Benchmark for TbCo2Ge2 (I4/mmm)

### Volume
| source | value | notes |
|---|---|---|
| PBE | 15.93 Å³/atom | calculated |
| LDA | 14.84 Å³/atom | calculated |
| r2SCAN | 15.81 Å³/atom | calculated |
| measured | 15.99 Å³/atom | diffraction |